Simulation summary

According to r2SCAN meta-GGA, TaNi2 (No. 139) has a formation energy of -0.31 eV/atom.
According to MACE-MPA-0 (machine-learned potential), LaCeCu2Si2 (No. 187) ((2+2) SL) has an atomic volume of 20.7 Å^3/atom.
At the r2SCAN meta-GGA level, La2Au8InAg (No. 115) ((2+2) SL) shows a density of states within about 0.4 eV of the Fermi energy of 0.411 states/eV per atom.
According to HSE06 hybrid DFT, a 2D slab of NpO2F2 has an ionisation energy of 9.63 eV.
According to HSEsol, Hf3Nb3Sn2 (No. 155) ((1+1) SL) has a theoretical band gap of 0.00 eV.
According to HSE06 hybrid DFT, B4 ZnO has a theoretical band gap of 2.51 eV. In experiments on it, the band gap is 3.2 eV (300 K).
According to r2SCAN meta-GGA, MgSc2O (R-3m) has a density of states within about 0.4 eV of the Fermi energy of 0.595 states/eV per atom.
According to r2SCAN meta-GGA, InBiTeSe (No. 166) ((2+2) SL) has an elastic constant C44 of 33.40 GPa, a Hill-averaged Poisson ratio of 0.243, a longitudinal wave velocity of the polycrystalline aggregate of 2.999 km/s, an aggregate shear-wave velocity V_S of 1.747 km/s and an elastic Debye temperature θ_D of 183.5 K.
At the HSE06 hybrid DFT level, TiNiPt2Ga2 (Amm2) shows a density of states within about 0.4 eV of the Fermi energy of 0.486 states/eV per atom.
According to r2SCAN meta-GGA, Nb6CoRh (No. 200) ((1+1) SL) has a formation energy of -0.16 eV/atom.
At the HLE17 level, KAuAl2O4 (No. 187) ((1+1) SL) (remark: doubtful) shows an orientationally averaged effective hole mass (harmonic average) of 2.886 m₀.
At the GGA-PBEsol level, BaSi2 (P6/mmm) (remark: doubtful: differences from other cells or methods may come from unequal k-meshes, smearings or other settings) shows a B_0 of 56 GPa. Measurements on BaSi2 (Pnma) find a bulk modulus of 27.9 GPa.
According to TM, La2NiCuAs2 (P-6m2) has a formation energy of -1.04 eV/atom.
According to r2SCAN meta-GGA, MoPdCo2Ge2 (No. 99) has a formation energy of -0.07 eV/atom.
According to HSE06 hybrid DFT, In3Ga3P4As2 (No. 21) ((2+2) SL) has a formation energy of -0.39 eV/atom.
At the r2SCAN meta-GGA level, TiAlB4 (No. 191) ((2+2) SL) shows a density of 3.848 g/cm3, a mean NN distance of 1.939 angstrom, a lattice constant a of 3.002 angstrom, a lattice constant c of 13.06 angstrom, a Ti–neighbour distance averaged over the 12 closest atoms of 2.391 angstrom and an Al–neighbour distance averaged over the 12 closest atoms of 2.372 angstrom.
At the MACE-MPA-0 (machine-learned potential) level, Hg2SnGeP4 (No. 82) shows an atomic volume of 24.4 Å^3/atom.
According to HSE12s, NpGa2 (No. 191) has a density of states within about 0.4 eV of the Fermi energy of 0.423 states/eV per atom, a spin polarization near the Fermi level of 11.81 % and a maximum local spin moment of 3.851 μB.
According to AM05, BaSrOTe (P4/nmm) (1 + 1 superlattice) (remark: doubtful: it includes the strain energy of another functional's geometry) has a formation energy of -2.19 eV/atom.
At the vdW-DF-C09 level, a sheet of LuOBr (two layers, parallel, Br over O) shows an ionisation energy of 7.03 eV.
At the PET-OMat-S (machine-learned potential) level, Y6PdPtZn4 (No. 47) ((1+1) SL) shows an atomic volume of 22.4 Å^3/atom.
According to r2SCAN meta-GGA, Rb2SrCaP2 (No. 115) has a density of 2.835 g/cm3, a mean NN distance of 3.114 angstrom, a lattice constant a of 5.207 angstrom, a lattice constant c of 7.789 angstrom and a P–neighbour distance averaged over the 4 closest atoms of 2.975 angstrom.
According to SevenNet-l3i5 (machine-learned potential), Pd2AgGa (No. 123) has an atomic volume of 15.9 Å^3/atom.
According to r2SCAN+rVV10, Cs2NiRhS4 (P2/m) (1 + 1 superlattice) (remark: doubtful: it includes the strain energy of another functional's geometry) has a formation energy of -0.84 eV/atom.